Calculated properties

Calculations on hexagonal Li3P (P6_3/mmc, no. 194) (P = 9 GPa) with DFT-r2SCAN yield a length of lattice vector a of 4.014 Å, a c lattice constant of 7.103 Å, a D_calc of 1.736 g cm⁻³, a mean nearest-neighbour distance of 2.329 Å, a shortest P–neighbor distance in the first coordination shell of 2.317 Å and a distance from P to its farthest first-shell neighbor of 2.596 Å. Experimentally, Li3P (Na3As type, P63/mmc) at ambient pressure has a = 4.264, c = 7.579 Å. Experimentally, Li3P (hexagonal, P63/mmc) at ambient pressure has a density of 1.44 g/cm³ (calculated from X-ray cell).

With DFT-r2SCAN, we obtain for CdPt5P (P4/mmm, no. 123) a length of lattice vector a of 3.935 Å, a c lattice constant of 7.101 Å, a D_calc of 16.90 g cm⁻³ and a mean nearest-neighbour distance of 2.531 Å.

With r²SCAN+rVV10, we obtain for GeO2 (Cmc21) a length of lattice vector a of 2.862 Å, a lattice parameter b of 4.957 Å, a c lattice constant of 9.041 Å, a D_calc of 5.418 g cm⁻³, a mean nearest-neighbour distance of 1.908 Å and a mean separation ⟨d⟩ between oxygen and its 3 closest neighbors of 1.909 Å. When GeO2 (argutite, P42/mnm) is measured, the density is 6.28 g/cm³ (from X-ray cell).

With DFT-r2SCAN, we obtain for Ag2CuTaTe4 (P-42m) (at 3 GPa) a length of lattice vector a of 6.177 Å, a c lattice constant of 5.861 Å, a D_calc of 7.209 g cm⁻³, a mean nearest-neighbour distance of 2.596 Å, a shortest Te–neighbor distance in the first coordination shell of 2.532 Å and a distance from Te to its farthest first-shell neighbor of 2.710 Å.

With DFT-r2SCAN, we obtain for Zr2PdAl3 (R-3m, no. 166) a length of lattice vector a of 5.345 Å, a c lattice constant of 12.62 Å, a D_calc of 5.904 g cm⁻³ and a mean nearest-neighbour distance of 2.753 Å.

Calculations on GaAlP2 (R3m) (at 3 GPa) with DFT-r2SCAN yield a length of lattice vector a of 3.822 Å, a c lattice constant of 18.72 Å, a D_calc of 3.337 g cm⁻³, a mean nearest-neighbour distance of 2.340 Å, a shortest Al–neighbor distance in the first coordination shell of 2.339 Å and a distance from Al to its farthest first-shell neighbor of 2.342 Å.

Calculations on Pb4SnTe5 (Immm, no. 71) with DFT-r2SCAN yield a length of lattice vector a of 4.597 Å, a lattice parameter b of 6.503 Å, a c lattice constant of 23.00 Å, a D_calc of 7.659 g cm⁻³ and a mean nearest-neighbour distance of 3.236 Å.

With DFT-HSE06, we obtain for Ba2SnPbO6 (C2/m) (-1% uniaxial strain along [100]) a length of lattice vector a of 10.16 Å, a lattice parameter b of 5.939 Å, a c lattice constant of 5.947 Å, a D_calc of 7.877 g cm⁻³, a mean nearest-neighbour distance of 2.200 Å and a shortest Ba–neighbor distance in the first coordination shell of 2.723 Å.

Calculations on Zn4Si3GeN8 (P1, no. 1) (P = 3 GPa) with DFT-r2SCAN yield a length of lattice vector a of 5.039 Å, a lattice parameter b of 5.261 Å, a c lattice constant of 6.267 Å, a D_calc of 5.302 g cm⁻³, a mean nearest-neighbour distance of 1.813 Å and a shortest Si–neighbor distance in the first coordination shell of 1.732 Å.

Calculations on Ta2WO8 (Cm, no. 8) ((001) biaxial strain, ε = +0.75%) with DFT-PBEsol yield a length of lattice vector a of 20.78 Å, a lattice parameter b of 3.825 Å, a c lattice constant of 3.864 Å, a D_calc of 7.286 g cm⁻³, a mean nearest-neighbour distance of 1.903 Å and a strain component in the direction normal to (001) of -0.300 %.

With DFT-r2SCAN, we obtain for SnCSi (Imm2, no. 44) a length of lattice vector a of 3.524 Å, a lattice parameter b of 3.692 Å, a c lattice constant of 15.81 Å, a D_calc of 5.128 g cm⁻³, a mean nearest-neighbour distance of 2.150 Å and a shortest C–neighbor distance in the first coordination shell of 2.015 Å.

Calculations on scheelite-type YVO4 (I41/a) with DFT-HSE06 yield a length of lattice vector a of 5.015 Å, a c lattice constant of 11.21 Å, a D_calc of 4.803 g cm⁻³ and a mean nearest-neighbour distance of 1.816 Å. When it is measured, a = 5.04, c = 11.24 Å (powder, X-ray diffraction). When YVO4 (I41/amd) is measured, the density is 4.22 g/cm³ (298 K).

Calculations on Rb2Ga2SiGe (P-6m2, no. 187) ((0001) biaxial strain, ε = +2%) with DFT-HSE06 yield a length of lattice vector a of 4.306 Å, a c lattice constant of 11.59 Å, a D_calc of 3.667 g cm⁻³, a mean nearest-neighbour distance of 2.928 Å, a shortest Ge–neighbor distance in the first coordination shell of 2.486 Å and a distance from Ge to its farthest first-shell neighbor of 2.486 Å.

With DFT-PBEsol, we obtain for Ge2STe (Cm) a length of lattice vector a of 7.129 Å, a lattice parameter b of 3.982 Å, a c lattice constant of 6.801 Å, a D_calc of 5.558 g cm⁻³, a mean nearest-neighbour distance of 2.592 Å and a ∠(a, c) of the conventional cell of 109.3 °.

With HSE06+D3, we obtain for RhClI2 (C2/m, no. 12) a length of lattice vector a of 6.672 Å, a lattice parameter b of 11.11 Å, a c lattice constant of 6.865 Å, a D_calc of 5.360 g cm⁻³, a mean nearest-neighbour distance of 2.501 Å and a ∠(a, c) of the conventional cell of 107.2 °.

Calculations on CaZn (Cmcm, no. 63) with DFT-r2SCAN yield a length of lattice vector a of 4.201 Å, a lattice parameter b of 11.19 Å, a c lattice constant of 4.448 Å, a D_calc of 3.352 g cm⁻³ and a mean nearest-neighbour distance of 2.853 Å. As measured, CaZn (Cmcm) has a = 4.202, b = 11.61, c = 4.442 Å (quoted from ICSD entry 58944, on the paper's own axes) and a density of 3.23 g/cm³ (CrB type, X-ray density, X-ray diffraction).